Within r2SCAN, tetragonal BaNi$_2$Si$_2$ (barium nickel silicide) [I4/mmm] is found to have a volume of 19.5 Å³ per atom. Experimentally, BaNi2Si2 (Cmcm) has a volume of 19.70 Å³/atom (diffraction).

cubic perovskite BaNbO$_3$ was studied in r2SCANh, where its net magnetic moment equals 0.00 μB per atom.

Pb2GeS4 [C2/c] was studied in r2SCAN+rVV10, averaged at 300 K, where its mean hole mass equals 0.36 mₑ.

Within r2SCAN+rVV10, orthorhombic K$_2$LiInP$_2$ (potassium lithium indium phosphide) [Ibam] is found to have a formation energy of -0.65 eV per atom.

Within r2SCAN, LiAgIn2 [F-43m] is found to have a volume of 20.3 Å³ per atom.

cubic Y-Au-Zn compound YAu$_2$Zn [Fm$\bar{3}$m] was studied in r2SCAN, where its width of the hyperbolic range of photon energy equals 0.00 eV, its chroma C* equals 18, its lightness L* equals 88, its redness a* equals -3, its yellowness b* equals 18 and its least plasma energy over polarisations equals 6.77 eV.

orthorhombic CsYZnSe$_3$ (cesium yttrium zinc selenide) [Cmcm] was studied in DD-r2SCANH with spin-orbit coupling, where its excess of the least direct gap over the band gap by DD-r2SCANH equals 0.08 eV.

tetragonal SrRh$_2$SbAs [I4mm] was studied in PBEsol, where its logarithmic mean energy of the phonons that couple equals 8.1 meV, its London penetration depth without defects equals 64 nm, its coherence length without defects equals 256 nm, its spread of the superconducting gap over the Fermi surface equals 87 % and its product of λ and the phonons' mean square energy equals 95 meV².

tetragonal Pd$_6$AlSe$_2$ (palladium aluminum selenide) [I4mm] was studied in r2SCAN, where its formation energy equals -0.45 eV per atom.

tetragonal BaNb$_2$O$_5$ (barium niobium oxide) [I$\bar{4}$m2] was studied in r2SCAN, for the best-conducting or the mean polarisation, where its energy of the lowest plasmon for the best-conducting or the mean polarisation equals 2.25 eV.

triclinic KNaAl$_2$Si$_2$O$_8$ [P1] was studied in r2SCAN, where its net magnetic moment equals 0.00 μB per atom.

RbK2Te3 [Cmcm] was studied in a learned potential, which relaxed it where DFT didn't, where its volume, as a learned potential alone relaxes it equals 42.22 Å³ per atom, its formation energy, as a learned potential alone relaxes it equals -0.964 eV per atom and its energy above rivals, as a learned potential alone relaxes it equals 21 meV per atom.

tetragonal lead iodide [I4$_1$/amd] was studied in r2SCAN+rVV10, where its static dielectric constant equals 30.6. Measurements on PbI2 (P-3m1) find a static permittivity of 20.8.

tetragonal Ta-Ru-Rh compound TaRuRh$_2$ [P4/mmm] was studied in PBEsol with the coupling to phonons, where its Sommerfeld coefficient γ equals 12.33 mJ/(mol K²).

Within r2SCAN+rVV10, rhombohedral Sn$_3$Te$_2$Br$_2$ [R$\bar{3}$m] is found to have a density of 5.60 g/cm³, an energy above competing phases of 41 meV/atom and a cohesive energy of 3.10 eV/atom.

Within r2SCAN+rVV10, for the best-conducting or the mean polarisation, eta-Ti$_3$N$_2$ is found to have an energy of the lowest plasmon for the best-conducting or the mean polarisation of 13.28 eV.

trigonal Ti$_2$NH [P3m1] was studied in linear response in PBEsol, where its electron-phonon coupling λ equals 0.18.

AlPS4 [P222] was studied in r2SCAN+D4, where its density equals 2.02 g/cm³ and its energy above competing phases equals 20 meV/atom.

Within r2SCAN+rVV10, trigonal K$_2$LiCoCl$_6$ (potassium lithium cobalt chloride) [P$\bar{3}$m1] is found to have a formation energy of -1.74 eV per atom.

Within HSE06+D3, CuBr-IV [P4/nmm] is found to have a computed least direct gap of 2.44 eV, a density of 5.73 g/cm³ and an energy above competing phases of 27 meV/atom. As measured, CuBr (cubic, F-43m) has a band gap of 2.94 eV (293 K). As measured, CuBr (zincblende, F-43m) has a density of 5.17 g/cm³.

tetragonal Pt-Al compound PtAl$_6$ [P4/mmm] was studied in r2SCAN+rVV10, where its density equals 5.10 g/cm³, its energy above competing phases equals 96 meV/atom, its cohesive energy equals 4.40 eV/atom and its states at Fermi level equals 0.36 per eV per atom.

Within r2SCAN, TiNiSb [F-43m] is found to have a width of the hyperbolic range of photon energy of 0.00 eV, a chroma C* of 4, a lightness L* of 74, a redness a* of -2, a yellowness b* of -3 and a least plasma energy over polarisations of 1.89 eV.

RbAuS [Cmcm] (gap: HSE06, wavelength: 589, thickness: 500) was studied in r2SCAN+rVV10, where its computed Kane energy of the transition across the least direct gap equals 0.35 eV.

Within r2SCAN+rVV10, orthorhombic CsTh$_2$Se$_6$ (cesium thorium selenide) [Immm] is found to have a density of 6.45 g/cm³, an energy above competing phases of -35 meV/atom, a cohesive energy of 5.01 eV/atom and a states at Fermi level of 0.08 per eV per atom.